First-principles data

Calculations on In2S3 (space group C2/m) with rVV10 yield a volume of 27.8 Å³/atom. As measured, In2S3 (R-3c) has a volume of 21.83 Å³/atom (diffraction).
With MACE-MPA-0 (machine-learned potential), we obtain for OV (space group P4/nmm, no. 129) ([100], [001] shear strain component = +0.75%) (remark: doubtful: it relaxed to a cell whose proportions differ from the given one's by over 8%) a lowest optical phonon at the zone centre (negative if imaginary) of 77.74 cm⁻¹.
Calculations on CuMg4Pt (space group I422, no. 97) with HSE yield a bulk modulus of 67 GPa.
Calculations on InGeSn4Te6 (space group C2/m) with r²SCAN yield a density of 6.384 g/cm³, a mean distance to the nearest neighbour of 3.090 Å, a lattice constant a of 23.01 Å, a lattice constant b of 4.422 Å, a lattice constant c of 7.738 Å and a β of the conventional cell of 109.4 °.
With GFN1-xTB (tight binding), we obtain for GeSi4Sn (space group P3m1, no. 156) (remark: without LO-TO splitting) a highest zone-center phonon frequency of 474 cm-1.
With r²SCAN+D3(BJ), we obtain for tetradymite-type Sb2SeTe2 (space group R-3m, no. 166) (at a pressure of 3 GPa) a lowest optical phonon at the zone centre (negative if imaginary) of 51.37 cm⁻¹.
With PBEsol+DMFT, we obtain for Mo2Si6Zr (space group C222, no. 21) a largest lasting moment of a d shell in the paramagnet of 0.077 μB, a largest instantaneous moment of a d shell of 1.711 μB and a mass enhancement of the quasiparticles of 1.052.
Calculations on CGe4Si5 (space group I-4m2, no. 119) (at a pressure of 6 GPa) with HSE yield a density of states within about 0.2 eV of the Fermi level of 0.016 states/eV per atom.
With r²SCAN, we obtain for ordered MgS0.25Se0.75 (space group Pm-3m, no. 221) (uniaxial strain ε = +1.6% along [110]) (remark: without LO-TO splitting) a highest zone-center phonon frequency of 244 cm-1.
Calculations on Mg2O3Zn (space group Immm, no. 71) with HSE yield a calculated smallest direct gap of 3.250 eV.
Calculations on InPdTiZn (space group F-43m, no. 216) with GGA-PBEsol yield a formation energy of -0.37 eV/atom.
Calculations on ordered AlP0.75As0.25 (space group P-4m2, no. 115) with PBEsol on HSE06 bands with spin–orbit coupling yield an electron mobility at 300 K (mean over directions) of 670.2 cm²/(V s), an electron mobility at 300 K (in the basal plane) of 575.5 cm²/(V s), an electron mobility at 300 K (along c) of 859.5 cm²/(V s), an electron mobility at 300 K (in the strained plane, on average) of 575.5 cm²/(V s) and an electron mobility at 300 K (normal to the strained plane) of 859.5 cm²/(V s).
With GGA-PBEsol, we obtain for Nb2Mn3Sn (space group R-3m) (remark: without LO-TO splitting) a highest zone-center phonon frequency of 382 cm-1.
Calculations on Cu2LaPt2 (space group P4/mmm, no. 123) with GGA-PBEsol yield a resistivity times mean free path, ρλ (in the basal plane) of 14.15 10⁻¹⁶ Ω m², a resistivity times mean free path, ρλ (along c) of 23.58 10⁻¹⁶ Ω m², a Poisson's ratio (Hill average) of 0.380, a longitudinal speed of sound in a polycrystal of 3.850 km/s, a transverse speed of sound in a polycrystal of 1.692 km/s and an elastic Debye temperature of 216.5 K.
With HSE, we obtain for HfMoN3Zr (space group P6_3mc, no. 186) a density of states within about 0.4 eV of the Fermi level of 0.388 states/eV per atom.
Calculations on Ag5Pd (space group Cmmm, no. 65) with r²SCAN+D3(BJ)-ATM yield a calculated band gap of 0.00 eV.